First-principles data

| crystal | space group | case | method | remark | result | expt. |
|---|---|---|---|---|---|---|
| WSnS2Se2 | P-3m1 | - | BEEF-vdW | - | volume 24 Å^3/atom | - |
| InB4P4Sb | I-4 | - | r2SCAN meta-GGA | - | enthalpy of formation -0.1 eV per atom | - |
| Hf1 N1 Ta2 | P4/nmm | - | GGA-PBEsol | - | c33 360.5 GPa; c44 86.97 GPa; Hill-averaged Poisson ratio 0.340; isotropic aggregate VP 4.657 km/s; isotropic aggregate VS 2.294 km/s; ΘD (elastic) 312.1 K | - |
| Sb1 Si1 Ti1 | P4/nmm | - | GGA-PBEsol | - | calculated electronic band gap 0.0 eV | - |
| Br2 Se2 Zr1 | C2/m | - | HSE06+D3 | without LO-TO splitting | top zone-centre optical mode 334 cm^-1 | - |
| Al1 Pd1 Rh2 | P4/mmm | - | HISS | - | D(E) averaged from about 0.2 eV below to about 0.2 eV above EF 0.447 states/eV per atom; average Fermi velocity 6.360 10⁵ m/s | - |
| Sn7S5Se2 | R-3m | - | PET-OMAD-S (machine-learned potential) | without LO-TO splitting | top zone-centre optical mode 213 cm^-1 | - |
| lanthanum indium oxide (LaInO₃) | P6₃/mmc | - | r2SCAN+rVV10 | - | calculated electronic band gap 2.7 eV | - |
| InAl2AsP2 | P3m1 | - | HSE06 hybrid DFT | - | effective mass of electrons 0.33 mₑ | - |
| Cu3 K2 P2 Rb1 | R3̄m | - | MACE-MPA-0 (machine-learned potential) | - | enthalpy of formation -0.3 eV per atom | - |
| Fr2 H3 Rb1 | I4/mmm | -3% biaxial strain parallel to (100) | SG4 | - | wavenumber of the lowest-lying optical phonon at the Brillouin zone centre (negative if imaginary) 22.35 cm^-1 | - |
| Al2 Ga1 N3 | P3m1 | biaxially strained by +2% in the (0001) plane, cell otherwise fixed | HSE06 hybrid DFT | - | calculated electronic band gap 4.1 eV | Al2 Ga1 N3 (alloy, P63mc): band gap 4.87 eV (film, optical transmittance and reflectance) |